Computed values

crystal & space group & case & functional & result & experiment \\
\hline
TiCCl$_{5}$F$_{3}$ & P$\bar{1}$ & - & r2SCAN+rVV10 & density ρ 2.40 g/cm³; E$_{compound}$ − E$_{competing}$ phases 42 meV atom⁻¹; cohesive energy 3.90 eV/atom & - \\
Tl$_{2}$MnF$_{6}$ & F$\bar{4}$3m & - & PBE+U & density ρ 5.86 g/cm³ & - \\
Na$_{2}$CuFeO$_{4}$ & P4$_{2}$/m & - & r2SCAN+U & magnetization M 0.00 Bohr magnetons per atom & - \\
In$_{2}$CrAsTe$_{3}$ & R3m & - & r2SCAN+rVV10 & calculated minimum direct band gap 0.59 eV & - \\
Cu2CoSnS4 & I-42m & - & DFT (r2SCAN) & bulk modulus B$_{0}$ 78 GPa & - \\
NaPF6 & Fm-3m & - & r2SCAN0 & calculated bandgap 11.34 eV & - \\
SbAsO$_{3}$ & P2$_{1}$/c & - & DFT (r2SCAN) & ΔE$_{f}$ -1.35 eV/atom & - \\
CaB2O4 & C2/c & - & r2SCAN+rVV10 & average volume per atom 10.8 A^3/atom & CaB2O4 (Pccn): volume 10.35 Å³/atom (diffraction) \\
Li$_{2}$NiAuO$_{4}$ & I4/mmm & - & r2SCAN+U & average volume per atom 9.3 A^3/atom & - \\
K2HfF6 & P-3m1 & - & hybrid DFT (HSE06) & average volume per atom 16.5 A^3/atom & - \\
SrCuSeF & P4/nmm & - & HSEsol & magnetization M 0.00 Bohr magnetons per atom & - \\
Tl$_{2}$Ag$_{2}$HfSe$_{4}$ & C2/m & - & r2SCAN+rVV10 & density ρ 8.35 g/cm³; E$_{compound}$ − E$_{competing}$ phases 22 meV atom⁻¹; cohesive energy 3.88 eV/atom & - \\
BeB & Pm$\bar{3}$m & no spin & DFT-PBE & calculated bandgap 0.00 eV & - \\
RbCoF4 & C2/c & - & r2SCAN+U & max. atomic moment 3.09 μ_B; saturation magnetisation μ_0M_s 0.00 T; magnetic energy difference ΔE = E$_{other}$ − E$_{FM}$ (lowest-energy other order) -74 meV per magnetic atom & - \\
Fe3VO6 & Pc & - & r2SCAN+U & average volume per atom 10.2 A^3/atom & - \\
CuCr$_{5}$S$_{8}$ & I$\bar{4}$m2 & - & DFT (r2SCAN) & density ρ 3.91 g/cm³; E$_{compound}$ − E$_{competing}$ phases 15 meV atom⁻¹; cohesive energy 4.17 eV/atom; D(E$_{F}$) 0.29 per eV per atom & - \\